First-principles data

Task: estimate the vdW-DF-C09 result for ordered Sn0.5Ge0.5S0.5Te0.5 in No. 6.
Answer: calculated Eg (direct) 0.692 eV

Task: estimate the SevenNet-l3i5 (machine-learned potential) result for VSe in No. 194 (+0.8% strain applied along the [1-100] axis) (remark: not the ground state).
Answer: volume 17.8 Å³ per atom
In experiments on unstrained VSe (P63/mmc), the volume is 16.59 Å³/atom (diffraction).